K4CdP2 [R-3m, no. 166] by r²SCAN → lattice parameter a 5.682 angstrom, lattice constant c 27.10 angstrom [measured: a = 5.681 Å (single crystal, single-crystal X-ray diffraction)]
A15 V3Co, cobalt-site gallium, 25% Ga-doped by PBEsol → lattice parameter a 4.637 angstrom, ⟨dNN⟩ (dopant site, 12-fold coordination) 2.630 angstrom, change in cell volume per atom 2.233 %
HfWO4 [I-4m2, no. 119] by PBE → lattice parameter a 4.037 angstrom, lattice constant c 9.484 angstrom, calculated density 9.159 g/cm³, mean nearest-neighbour distance 2.031 angstrom, shortest interatomic contact 2.023 angstrom
Ge3Sn [P3m1, no. 156] by PBE → lattice parameter a 4.220 angstrom, lattice constant c 6.969 angstrom
CrB4 [Immm, no. 71] by PBEsol → lattice parameter a 2.829 angstrom, unit-cell parameter b 4.710 angstrom, lattice constant c 5.464 angstrom, calculated density 4.344 g/cm³, mean nearest-neighbour distance 1.796 angstrom, shortest interatomic contact 1.723 angstrom [measured: a = 2.866, b = 4.744, c = 5.477 Å (diffraction, on the paper's own axes); CrB4 (orthorhombic, Pnnm): density = 4.25 g/cm³]
RuPt [R-3m, no. 166], ruthenium-site silver, biaxially strained by +1% in the (0001) plane ({111} in cubic notation), substituted fraction 1/16 by PBEsol → lattice parameter a 2.746 angstrom, lattice constant c 13.23 angstrom, ⟨dNN⟩ (dopant site, 12-fold coordination) 2.788 angstrom, change in cell volume per atom 0.275 %
MgI2O6 [P2_1, no. 4], oxygen-site fluorine (site 1 of 6), 8.33% F-doped by PBE → lattice parameter a 5.552 angstrom, unit-cell parameter b 5.474 angstrom, lattice constant c 9.576 angstrom, mean separation between the doped site and its nearest neighbour (NN) 1.986 angstrom, change in cell volume per atom 2.455 %
Mo4S3Se5 [P3m1, no. 156], molybdenum-site tungsten (site 1 of 4), 1 out of 12 by r2SCAN+D3(BJ) → lattice parameter a 3.250 angstrom, lattice constant c 25.51 angstrom, ⟨dNN⟩ (dopant site, 6-fold coordination) 2.466 angstrom, change in cell volume per atom 0.044 %
NbMoSe4 [P-3m1, no. 164], niobium-site tantalum, 25% Ta-doped by PBE+D3(BJ) → lattice parameter a 3.350 angstrom, ⟨dNN⟩ (dopant site, 6-fold coordination) 2.581 angstrom, change in cell volume per atom 0.018 %
GeSi2 [P-1, no. 2] by r²SCAN → lattice parameter a 3.898 angstrom, unit-cell parameter b 6.753 angstrom, lattice constant c 10.30 angstrom
InAlSb2 [P-4m2, no. 115], antimony-site germanium, 1 out of 16 by r²SCAN → lattice parameter a 4.472 angstrom, lattice constant c 6.355 angstrom, ⟨dNN⟩ (dopant site, 4-fold coordination) 2.557 angstrom, change in cell volume per atom -1.361 %
Cd2HgZnSe4 [P1, no. 1], mercury-site aluminum, 1 out of 4 by PBE → lattice parameter a 4.302 angstrom, unit-cell parameter b 7.442 angstrom, lattice constant c 7.466 angstrom, ⟨dNN⟩ (dopant site, 4-fold coordination) 2.465 angstrom, change in cell volume per atom -0.456 %
Cu12AlZnBi2 [P-6m2, no. 187], bismuth-site lead, 25% Pb-doped by PBEsol → lattice parameter a 5.473 angstrom, lattice constant c 8.394 angstrom, ⟨dNN⟩ (dopant site, 12-fold coordination) 2.727 angstrom, change in cell volume per atom -0.565 %
MoP4 [C2/c] by PBEsol → lattice parameter a 5.294 angstrom, unit-cell parameter b 11.12 angstrom, lattice constant c 5.778 angstrom, calculated density 4.584 g/cm³, mean nearest-neighbour distance 2.238 angstrom, lattice parameter β (conventional cell) 110.5 deg [measured: a = 5.313, b = 11.139, c = 5.82 Å (on the paper's own axes)]
PbSn [R-3m], Ag substituting for Pb, 1 in 16 by PBEsol → lattice parameter a 3.400 angstrom, lattice constant c 16.62 angstrom, ⟨dNN⟩ (dopant site, 12-fold coordination) 3.271 angstrom, change in cell volume per atom -1.196 %
PtAg [P4/mmm, no. 123] by PBEsol → lattice parameter a 2.781 angstrom, lattice constant c 12.19 angstrom, calculated density 16.00 g/cm³, mean nearest-neighbour distance 2.772 angstrom, mean Ag–neighbor distance (12 nearest neighbors) 2.838 angstrom